Calculated properties

HSE06 predicts that Al4P3Sb (space group Amm2) has a calculated minimum direct band gap of 1.201 eV. PBE predicts that MnCrBa2O6 (space group No. 164) (+2% biaxial strain in the (0001) plane) has a unit cell dimension a of 5.912 angstrom, a c lattice constant of 4.743 angstrom, a theoretical density of 5.525 g cm⁻³, an avg. NN distance rNN of 2.134 angstrom, a minimum first-shell distance around Ba of 2.962 angstrom and a largest Ba–ligand distance in the first coordination shell of 3.061 angstrom. PBEsol predicts that Li4AgInGe2 (space group R-3m) has a formation energy from the elements of -0.26 eV atom⁻¹. revPBE predicts that ordered Mg0.25Cd0.75O (space group No. 8) (at 5 GPa) has an atomic volume of 15.4 Å³ per atom. RPBE gives ReWO6 (space group No. 123) a N(E) within ~0.2 eV of EF of 0.168 states/eV per atom. rSCAN gives a 2D sheet of PbSn3O4 (+0.8% uniaxial strain in its plane, at right angles to a shortest lattice vector) (remark: doubtful) a VBM depth below vacuum of 5.76 eV. PBE gives TiPbLa2O6 (space group No. 148) (+3.6% biaxial strain in the (0001) plane) (remark: doubtful) a hole effective mass (harmonic mean over directions) of 1.820 m_0. PBE gives TaTi3C4 (space group Pm-3m) (remark: without LO-TO splitting) a top zone-centre optical mode of 633 1/cm. PBE predicts that a 2D sheet of GeBi2Te4 (-1.6% uniaxial strain in its plane, at right angles to a shortest lattice vector) has a hole effective mass (harmonic mean over directions) of 0.772 m_0, an elastic strain energy of 1.619 meV atom⁻¹ and a uniaxial stress (tension positive) of -1.251 N/m. PBE gives ReTeMo2O12 (space group No. 107) a theoretical density of 5.173 g cm⁻³, an avg. NN distance rNN of 1.860 angstrom, a unit cell dimension a of 7.602 angstrom, a c lattice constant of 7.750 angstrom and an average distance from the Re site to its 6 nearest neighbors of 1.896 angstrom. PET-OMat-S (machine-learned potential) predicts that InI (indium monoiodide) (space group No. 63) has an atomic volume of 39.1 Å³ per atom. Measurements on InI (Cmcm) find a volume of 37.35 Å³/atom (diffraction). rigid-ion Morse (force field) predicts that ZnCa2O3 (space group No. 71) (+3.6% biaxial strain in the (001) plane, other dimensions held) has an elastic strain energy of 25.74 meV atom⁻¹ and a ⟨σ∥⟩ (tension positive) of 8.582 GPa. PBEsol predicts that V3B4 (space group Immm) (+1.6% biaxial strain in the (001) plane) has a largest B–ligand distance in the first coordination shell of 1.769 angstrom and a perpendicular strain ε⊥ along the (001) normal of -0.572 %. PBE gives InPbLi2 (space group No. 123) an atomic volume of 21.3 Å³ per atom. PBEsol gives ZrGeO4 (zirconium orthogermanate) (space group No. 65) (+1% uniaxial strain along [100]) an atomic volume of 11.2 Å³ per atom. Experiment gives unstrained ZrGeO4 (I41/a) a volume of 10.41 Å³/atom (diffraction). PBE predicts that PtAl2 (platinum dialuminide) (space group No. 139) has a wavenumber of the lowest-lying optical phonon at the Brillouin zone centre (negative if imaginary) of 146.1 1/cm. EAM (force field) gives Fe2Co3Pt (space group Cmmm) (-3% uniaxial strain along [001]) an elastic strain energy of 3.304 meV atom⁻¹ and a tension-positive uniaxial stress of -3.100 GPa. PBEsol gives AgInTe2 (silver indium ditelluride) (space group No. 166) a formation energy from the elements of -0.17 eV atom⁻¹. Experiment gives AgInTe2 (I-42d) a formation enthalpy of -115 kJ/mol (at 298 K, by electromotive force measurements). LDA gives CuAu-ordered Al0.5Ga0.5N (space group No. 115) a formation energy from the elements of -1.45 eV atom⁻¹. PBEsol predicts that PtNiGeSi (space group Pm) has an atomic volume of 14.0 Å³ per atom. PET-MAD-S 1.6 (machine-learned potential) predicts that Al2GaNAs2 (space group No. 156) has a C44 of 41.10 GPa. CHGNet 0.3.0 (machine-learned potential) predicts that AlB2 (aluminium diboride) (space group No. 191) has an atomic volume of 8.5 Å³ per atom. PBEsol predicts that MnHfSr2O6 (space group No. 123) (+1.2% biaxial strain in the (001) plane) (remark: not the ground state) has a unit cell dimension a of 4.036 angstrom, a c lattice constant of 7.754 angstrom, a theoretical density of 6.634 g cm⁻³, an avg. NN distance rNN of 2.098 angstrom, a minimum first-shell distance around Hf of 2.018 angstrom and a largest Hf–ligand distance in the first coordination shell of 2.052 angstrom. r2SCAN predicts that FeSi (iron monosilicide) (space group No. 198) (on the lattice of RuSi) has a net magnetic moment μ of 0.85 Bohr magnetons per atom. Measurements on unstrained FeSi (phase not stated) find a saturation moment per atom of 0.1 μB (5 K, disordered alloy, per Fe atom, magnetisation measurements).